crystal  symmetry  case  expt.  functional  remark  result
Pb2SbBr  P3m1  biaxial ε∥ = +1.5%, (0001) plane  -  r2SCAN meta-GGA  -  electron effective mass 0.38 mₑ
PtAuSn8  C222  biaxial ε∥ = +2.4%, (010) plane  -  DFT (PBE)  doubtful  density of electronic states g(E) within roughly 0.2 eV on either side of the Fermi level 0.465 states/eV per atom
MgIn2SbP  P6_3mc  -  -  MACE-MPA-0 (machine-learned potential)  -  GH 14.58 GPa; modulus of elasticity (Hill average) 39.40 GPa; elastic stiffness coefficient c11 60.64 GPa; elastic stiffness coefficient c12 30.03 GPa; elastic stiffness coefficient c13 37.02 GPa; elastic stiffness coefficient c33 73.03 GPa
BiO2  P4_2/mnm  at 8 GPa  -  DFT (PBEsol)  -  density of electronic states g(E) within roughly 0.2 eV on either side of the Fermi level 0.352 states/eV per atom
AlCo2  Fd-3m  -  -  DFT (PBEsol)  -  magnetic moment 0.77 Bohr magnetons per atom
AuCuSnBi  P3m1  -  -  DFT (PBE)  -  ΔHf -0.05 eV atom⁻¹
Ti2SnSiO8  Pmmm  -  -  vdW-DF-C09  -  electron effective mass 0.76 mₑ
InS  P6_3mc  -  InS (Pnnm): volume = 23.29 Å³/atom (diffraction)  DFT (PBEsol)  -  cell volume per atom 27.0 A^3/atom
PbCdSe2  P3m1  -  -  HSE06@PBE  -  theoretical minimum direct band gap 2.240 eV
fcc Rh  -  at 6 GPa  Rh (Fm-3m) at ambient pressure: volume = 13.75 Å³/atom (diffraction)  PET-OMat-S (machine-learned potential)  -  cell volume per atom 13.7 A^3/atom
GdScSb4  Amm2  -  -  PET-OMat-S (machine-learned potential)  -  cell volume per atom 26.2 A^3/atom
Hf3N2O3  Cmcm  uniaxially strained by -1.5% along [100]  -  vdW-DF-cx  -  theoretical bandgap 3.29 eV